{"compound": "InGa2AlSb4", "space_group": "Amm2", "system": "-3% biaxial strain in the (100) plane, other dimensions held", "method": "r2SCAN", "lowest zone-centre optic mode frequency (negative when imaginary) [1/cm]": 30.66}
{"compound": "BaPdBi2O6", "space_group": "R3", "method": "PBEsol", "Hill shear modulus [GPa]": 32.88, "aggregate Young's modulus Y (VRH) [GPa]": 85.98, "elastic tensor component C11 [GPa]": 150.1, "elastic tensor component C12 [GPa]": 77.65, "elastic tensor component C13 [GPa]": 40.79}
{"compound": "Heusler TiCo2Al", "space_group": "Fm-3m", "system": "+3.6% biaxial strain in the (001) plane", "method": "BLYP", "net magnetic moment μ [μ_B/atom]": 0.25, "experimental value": "unstrained TiCo2Al (L2_1, Fm-3m): saturation moment per atom = 0.175 μB"}
{"compound": "Nb3Ni", "space_group": "Pm-3n", "method": "SevenNet-l3i5 (machine-learned potential)", "cell volume per atom [A^3/atom]": 16.7}
{"compound": "Nb4InAlC2", "space_group": "P-6m2", "method": "BEEF-vdW", "cell volume per atom [A^3/atom]": 15.3}
{"compound": "Mg3GeTe4", "space_group": "I-42m", "method": "DD-r²SCANH", "calculated VBM–CBM gap [eV]": 1.91}
{"compound": "CsRb3Tl2Ag2Te4", "space_group": "Pm", "system": "on the lattice of CsRb3Tl2In2Te4", "method": "PBEsol", "remark": "without LO-TO splitting", "highest Γ-point phonon frequency [1/cm]": 150}
{"compound": "Ta2Nb2AsSb3", "space_group": "Pmm2", "method": "AM05", "remark": "doubtful: it includes the strain energy of another functional's geometry", "formation enthalpy [eV per atom]": -0.22}
{"compound": "Ag2AuIn", "space_group": "P4/mmm", "method": "MACE-MPA-0 (machine-learned potential)", "remark": "without LO-TO splitting", "highest Γ-point phonon frequency [1/cm]": 130}
{"compound": "A15 V3Pt", "space_group": "Pm-3n", "system": "+0.75% uniaxial strain along [110]", "method": "MEAM (force field)", "remark": "without LO-TO splitting", "highest Γ-point phonon frequency [1/cm]": 268}
{"compound": "Cu2HgGeS2Te2", "space_group": "C2", "system": "+2% biaxial strain in the (010) plane", "method": "r2SCAN", "remark": "without LO-TO splitting", "highest Γ-point phonon frequency [1/cm]": 320}
{"compound": "BeZn3S2Se2", "space_group": "R3m", "method": "PBEsol", "static relative permittivity": 9.1}
{"compound": "TaWSi2", "space_group": "Amm2", "method": "PET-OMat-S (machine-learned potential)", "cell volume per atom [A^3/atom]": 14.9}
{"compound": "Ti3Au2NiGaAl2", "space_group": "Amm2", "method": "HSE06", "formation enthalpy [eV per atom]": -0.53}
{"compound": "BSi2P", "space_group": "I-42d", "system": "+1.2% uniaxial strain along [100]", "method": "r²SCAN50", "calculated VBM–CBM gap [eV]": 2.88}
{"compound": "Zn3Al", "space_group": "Pm-3m", "method": "HSEsol+SOC", "cell volume per atom [A^3/atom]": 15.1}
{"compound": "ordered Ta0.5Nb0.5C", "space_group": "Pmmn", "method": "PBEsol", "remark": "without LO-TO splitting", "highest Γ-point phonon frequency [1/cm]": 661}
{"compound": "Ag3AuSe2", "space_group": "R-3c", "method": "PBEsol+D3(BJ)", "cell volume per atom [A^3/atom]": 20.3, "experimental value": "Ag3AuSe2 (I4132): volume = 20.62 Å³/atom (diffraction)"}
{"compound": "AlIn3Si2S2", "space_group": "C2", "method": "PBEsol", "remark": "doubtful", "average ε∞": 11.72, "directionally averaged long-wavelength refractive index": 3.424}
{"compound": "Nb4Ni", "space_group": "Fmmm", "method": "PET-OMat-S (machine-learned potential)", "bulk modulus B [GPa]": 175}
{"compound": "CaAu2AgZn2", "space_group": "P-3m1", "system": "-2% biaxial strain in the (0001) plane", "method": "MACE-MPA-0 (machine-learned potential)", "E(ε) − E(0) [meV per atom]": 6.556, "mean in-plane stress σ∥ (positive = tensile) [GPa]": -2.664}
{"compound": "CdZn4Se4Te", "space_group": "R3m", "system": "at 2 GPa", "method": "GAM", "lowest zone-centre optic mode frequency (negative when imaginary) [1/cm]": 28.37}
{"compound": "beta-cristobalite silica", "space_group": "I-42d", "system": "+3% uniaxial strain along [100], other dimensions held", "method": "GLLB-SC", "calculated smallest direct gap [eV]": 10.15, "experimental value": "unstrained SiO2 (P42/mnm): optical gap = 8.75 eV (single crystal, 290 K, optical absorption threshold)"}
{"compound": "Sc3NiZn2", "space_group": "P4/mmm", "method": "r2SCAN", "a [Å]": 3.251, "cell parameter along the c axis [Å]": 9.911, "ρ_calc [g/cc]": 5.142, "mean distance to the closest neighbouring atom [Å]": 2.809}